Calculated properties

bütschliite K₂Ca(CO₃)₂ by PBEsol, at 300 K with vibrations, on the crystal relaxed again in that => volume 14.0 Å^3/atom; vs expt.: volume = 13.76 Å³/atom (diffraction)
FeB-type TiB by MS2 => unit-cell edge length a 6.099 Å, length of lattice vector b 3.038 Å, lattice parameter c 4.542 Å; vs expt.: a = 6.14, b = 3.06, c = 4.57 Å (polycrystal, Debye-Scherrer X-ray powder diffraction, on the paper's own axes)
NiO in Fm-3m by r2SCAN+rVV10 => calculated band gap 2.37 eV; vs expt.: band gap = 4.0 eV (NaCl type, approximate experimental value)
cubic InP in F4̄3m, No. 216 by LAK => enthalpy of formation -0.48 eV atom⁻¹; vs expt.: formation enthalpy = -88.7 kJ/mol, or -0.46 eV/atom (298 K)
MoSi2-type OsAl₂ by r2SCAN+D3 => unit-cell edge length a 3.144 Å, lattice parameter c 8.274 Å; vs expt.: a = 3.162, c = 8.302 Å (MoSi2 type)
orthorhombic CsCu₂I₃ in Cmcm, No. 63 by HSE06+D3 => volume 32.7 Å^3/atom; vs expt.: volume = 35.30 Å³/atom (diffraction)
monoclinic GdCd₄O(BO₃)₃ in Cm, No. 8 by HSE06+D3 => unit-cell edge length a 7.878 Å, length of lattice vector b 15.607 Å, lattice parameter c 3.507 Å, lattice angle β 100.06 deg
tetragonal Zn₃P₂S₈ in P4̄n2, No. 118, on the r2SCAN structure by HISS => calculated band gap 3.96 eV; vs expt.: band gap = 3.12 eV (optical)
monoclinic Ga₂S₃ by vdW-DF2 => volume 24.0 Å^3/atom; vs expt.: volume = 21.34 Å³/atom (294 K, diffraction)
C14 Laves phase HfMn₂ by rVV10 => unit-cell edge length a 4.915 Å, lattice parameter c 8.175 Å; vs expt.: a = 4.995, c = 8.213 Å (MgZn2 type, X-ray powder diffraction)
triclinic NaYbP₂S₆ in P1̄, No. 2 by revPBE => volume 25.1 Å^3/atom
rocksalt BaO in Fm3̄m, No. 225 by revPBE => bulk elastic modulus 63 GPa; vs expt.: bulk modulus = 66.2 GPa (halite, 298 K, isothermal, K' fixed at 5.7)
bixbyite In2O3 in Ia-3 by B3LYP => calculated band gap 2.74 eV; vs expt.: band gap = 2.8 eV (cubic, direct)
tetragonal gamma-LiAlO₂ by r2SCAN meta-GGA => lattice parameter c 6.248 Å; vs expt.: a = 5.168, c = 6.256 Å (single crystal, 298 K, single-crystal neutron diffraction)
CsGdCdSe3 in Cmcm by LAK => spin magnetic moment μS on the gadolinium atom 7.01 Bohr magnetons
orthorhombic BaFe₂Se₃ in Pnma, No. 62 by HSE06+D3 => calculated smallest direct gap 1.99 eV; vs expt.: band gap = 0.25 eV (single crystal, 300 K, optical conductivity onset from reflectivity)
alpha-LiZnPO₄ by DFT-LDA => ε∞ 2.74
scheelite-type CaMoO₄ in I4₁/a, No. 88 by revPBE+D3 => calculated band gap 3.40 eV; vs expt.: band gap = 3.87 eV (powder, optical band gap)
pyrite-type MnSe₂ in Pa3̄, No. 205 by PBE+U (remark: in its own antiferromagnetic order) => magnetic moment per atom 0.00 μB per atom; vs expt.: MnSe2 (P-3m1): saturation moment per atom = 1.3 μB (monolayer, film, approximate, MBE-grown on GaSe-seeded GaAs)
Hf3Si2 in P4/mbm by r2SCAN meta-GGA => unit-cell edge length a 6.997 Å, lattice parameter c 3.659 Å; vs expt.: a = 6.982 Å (powder, Debye-Scherrer X-ray diffraction)
chalcopyrite ZnSnAs₂ by r2SCAN meta-GGA => enthalpy of formation -0.26 eV atom⁻¹; vs expt.: formation enthalpy = -58.6 kJ/mol, or -0.152 eV/atom
tetragonal Na₂ZnGe₂Se₆ in I4/mcm, No. 140 by r2SCAN+D3 => calculated smallest direct gap 1.77 eV
PbCrO4 in P21/c by DFT (PBE) => volume 15.6 Å^3/atom; vs expt.: volume = 14.62 Å³/atom (diffraction)
C15 YIr₂ in Fd3̄m, No. 227 by PET-MAD (a learned potential that was trained on r2SCAN), at its own relaxed structure and not DFT's => enthalpy of formation -0.89 eV atom⁻¹; vs expt.: formation enthalpy = -178.2 kJ/mol (powder, direct synthesis calorimetry at 1473 K)